Computed values

compound & symmetry & method & atomic volume [Å^3/atom] & experimental value \\
\hline
Hg3S2Te & Imm2 & r2SCAN meta-GGA & 28.9 & - \\
platinum diantimonide & Fm-3m & r2SCAN meta-GGA & 23.9 & PtSb2 (Pa-3): volume 22.28 Å³/atom (diffraction) \\